{"compound": "W2MoReSe8", "space_group": "Pm, no. 6", "system": "[100] axis strained uniaxially by -1.2%", "method": "PBE+D3(BJ)", "a [angstrom]": 5.843, "lattice constant b [angstrom]": 3.262, "c-axis length [angstrom]": 12.74, "mass per unit volume [g/cm³]": 8.802, "mean nearest-neighbor separation [angstrom]": 2.530, "shortest bond length from Mo to its first coordination sphere [angstrom]": 2.487}
{"compound": "K2TaNbO6", "space_group": "P4mm", "measured": "KTa0.5Nb0.5O3 (alloy): band gap = 3.6 eV", "method": "GW (G0W0 from PBE)", "calculated E_gap [eV]": 2.68}
{"compound": "WS2", "system": "sheet, -0.8% biaxial strain in its plane", "method": "PBE", "E_strain [meV/atom]": 2.269, "mean in-plane stress (σxx + σyy)/2 (negative in compression) [N/m]": -1.462}
{"compound": "NiAs-type SnCu", "space_group": "P63/mmc", "system": "at 3 GPa", "measured": "SnCu (P63/mmc) at ambient pressure: volume = 19.33 Å³/atom (diffraction)", "method": "SevenNet-0 (machine-learned potential)", "atomic volume [Å³/atom]": 18.7}
{"compound": "In2O3", "space_group": "Pnma, no. 62", "measured": "In2O3 (cubic, Ia-3): band gap = 2.8 eV (direct)", "method": "HSE06@PBE", "calculated smallest direct gap [eV]": 1.526}
{"compound": "spinel MgCo2O4", "method": "PBE", "calculated smallest direct gap [eV]": 0.971}
{"compound": "CdZnSSe", "space_group": "P3m1", "method": "CHGNet 0.3.0 (machine-learned potential)", "atomic volume [Å³/atom]": 24.8}
{"compound": "CaCO3", "space_group": "Ama2", "system": "at 10 GPa", "measured": "CaCO3 (Ama2) at ambient pressure: volume = 12.22 Å³/atom (diffraction)", "method": "PBE", "atomic volume [Å³/atom]": 11.0}
{"compound": "PtNi2", "space_group": "P2/m, no. 10", "system": "(001)-plane biaxial strain: +1.5%", "method": "PBEsol", "atomic volume [Å³/atom]": 12.3}
{"compound": "In3BAs4", "space_group": "Pm", "system": "+1.5% uniaxial strain along [010]", "method": "PBE", "atomic volume [Å³/atom]": 25.3}
{"compound": "WMnB8", "space_group": "P2/m, no. 10", "method": "PBE", "atomic volume [Å³/atom]": 8.0}
{"compound": "Y2Mn2O7", "space_group": "Fd-3m, no. 227", "system": "FM", "method": "PBE+U", "maximum site-projected spin moment [μB]": 2.784}
{"compound": "BaSrHf2O6", "space_group": "P4/mmm, no. 123", "system": "(110)-plane biaxial strain: +0.5%", "method": "PBEsol", "a [angstrom]": 4.128, "c-axis length [angstrom]": 8.290, "mass per unit volume [g/cm³]": 7.967, "mean nearest-neighbor separation [angstrom]": 2.229, "shortest bond length from Hf to its first coordination sphere [angstrom]": 2.044, "longest Hf bond length in the first coordination shell [angstrom]": 2.101}
{"compound": "ScCuF4", "space_group": "R-3m, no. 166", "method": "PBE", "atomic volume [Å³/atom]": 12.2}
{"compound": "TaSi3C2Ge2", "space_group": "P3m1", "method": "GFN1-xTB (tight binding)", "incompressibility [GPa]": 103}
{"compound": "zinc-blende AlSb", "system": "(001)-plane biaxial strain: +1.6%", "method": "PBE", "remark": "doubtful: it includes the strain energy of another functional's geometry", "E_strain [meV/atom]": -1.043}
{"compound": "VPt2Se4Te2", "space_group": "P-3m1, no. 164", "system": "at 2 gigapascals", "method": "MS2", "net spin moment [μ_B/atom]": 0.18}
{"compound": "HfZrTiN3", "space_group": "P3m1, no. 156", "method": "PBEsol", "ΔHf [eV per atom]": -1.93}
{"compound": "Ni2CuAs", "space_group": "P-3c1, no. 165", "method": "PBE", "a [angstrom]": 6.995, "c-axis length [angstrom]": 7.083}
{"compound": "CaCdS2O8", "space_group": "Amm2, no. 38", "method": "PBEsol", "electron effective mass [m₀]": 0.51}
{"compound": "ScYO3", "space_group": "P3m1", "method": "r2SCAN", "atomic volume [Å³/atom]": 12.4}
{"compound": "zinc-blende CdS", "system": "(111)-plane biaxial strain: +1.5%", "method": "Stillinger-Weber (force field)", "E_strain [meV/atom]": 4.705, "average of the two in-plane principal stresses (tension taken as positive) [GPa]": 1.982}
{"compound": "L12 LaPb3", "method": "LDA", "density of electronic states g(E) within roughly 0.2 eV on either side of the Fermi level [states/eV per atom]": 0.706}
{"compound": "Ge2STe", "space_group": "P4/mmm, no. 123", "method": "CHGNet 0.3.0 (machine-learned potential)", "atomic volume [Å³/atom]": 24.0}
{"compound": "Co4NiSi10", "space_group": "C2/m, no. 12", "system": "[001] axis strained uniaxially by +0.8%", "method": "PBE", "longest Si bond length in the first coordination shell [angstrom]": 2.742, "average Poisson strain [%]": -0.287}
{"compound": "In5Ga3Se5S3", "space_group": "Pm, no. 6", "system": "(001)-plane biaxial strain: +1%", "method": "r2SCAN+D3(BJ)", "longest Ga bond length in the first coordination shell [angstrom]": 2.630, "lattice strain Δd/d0 of the (001) planes [%]": -0.747}
{"compound": "NbV3Si4", "space_group": "Pmmm", "method": "r2SCAN", "density of electronic states g(E) within roughly 0.2 eV on either side of the Fermi level [states/eV per atom]": 0.626}
{"compound": "CaSn2CdO4", "space_group": "Pm, no. 6", "system": "at 1.5 gigapascals", "method": "PBE", "calculated smallest direct gap [eV]": 1.602}
{"compound": "cubic ZnS", "system": "ε = +1.5% along [111], all other strain components zero", "method": "MACE-MPA-0 (machine-learned potential)", "E_strain [meV/atom]": 1.854, "uniaxial stress σ (positive in tension) [GPa]": 1.940}
{"compound": "SnGe", "space_group": "P63/mmc, no. 194", "method": "LDA", "atomic volume [Å³/atom]": 22.9}
{"compound": "SnGe2SiO8", "space_group": "Imm2, no. 44", "method": "rigid-ion Morse (force field)", "G_VRH [GPa]": 75.42, "E_VRH [GPa]": 206.5, "isotropic Poisson ratio (VRH)": 0.369, "longitudinal sound speed in the polycrystalline material [km s⁻¹]": 7.813, "vt (polycrystal) [km s⁻¹]": 3.561, "Debye temperature from elastic constants [K]": 559.0}
{"compound": "Ta5C2N3", "space_group": "R-3m, no. 166", "method": "PET-OMat-S (machine-learned potential)", "incompressibility [GPa]": 299}